MgZnSe2 (space group R-3m), +2% biaxial strain in the (0001) plane; r2SCANh; calculated band gap: 1.34 eV
cubic Sc-Zn-Ga compound Sc2ZnGa (space group Fm-3m); GGA-PBEsol; mean atomic volume: 18.0 A^3/atom
hexagonal ordered RbAgSe0.5Te0.5 (space group P-6m2), -1% isotropic strain within the (10-10) plane; DFT-LDA (remark: without LO-TO splitting); top zone-centre optical mode: 181 cm^-1
orthorhombic La-Pd-Au compound LaPd4Au (space group Cmmm); PET-OMat-S (machine-learned potential) (remark: without LO-TO splitting); top zone-centre optical mode: 240 cm^-1
monoclinic ordered AgTlS1.5Se0.5 (space group C2); HSE; calculated smallest direct gap: 0.328 eV
tetragonal Ba2ZrTaO6 (barium zirconium tantalum oxide) (space group P4/mmm); MACE-MPA-0 (machine-learned potential); enthalpy of formation: -3.19 eV per atom
trigonal ordered Cd0.5Hg0.5S0.5Se0.5 (space group P3m1); HISS; calculated band gap: 0.87 eV
tetragonal Mo-Pt-Al compound MoPt3Al2 (space group P4/mmm); HSE12s (remark: without LO-TO splitting); top zone-centre optical mode: 361 cm^-1
cubic Rb3PTe4 (space group I-43m); DFT-LDA (remark: doubtful: it includes the strain energy of another functional's geometry); enthalpy of formation: -0.56 eV per atom
orthorhombic ordered Al0.75Ga0.25P0.5As0.25Sb0.25 (space group Pmm2); SCAN; me*: 0.28 mₑ
rhombohedral ordered W0.5Mo0.5O2 (space group R3m); HSE; calculated band gap: 0.87 eV
tetragonal LaRh2GaGe (lanthanum rhodium gallium germanide) (space group I4mm); HSE; enthalpy of formation: -1.07 eV per atom
tetragonal Ta-Mn-Fe-Ru compound Ta2MnFeRu4 (space group I4/mmm); DFT-LDA (remark: doubtful: it includes the strain energy of another functional's geometry); TaMnRu2–TaFeRu2 mixing energy (P4/mmm endmembers as reference): 45.42 meV/atom
wurtzite zinc telluride; r²SCAN (remark: without LO-TO splitting); top zone-centre optical mode: 177 cm^-1 [measured: ZnTe (zinc blende, F-43m): highest zone-centre phonon 177 cm⁻¹ (single crystal, 300 K, off-resonance Raman)]
orthorhombic Nb-Mo-Pt-Al compound Nb3Mo3PtAl (space group Pmm2); GGA-PBEsol; calculated band gap: 0.00 eV
Ni4NbV3 (space group I4/mmm); HSE; electronic density of states near the Fermi level (within about 0.2 eV): 0.576 states/eV per atom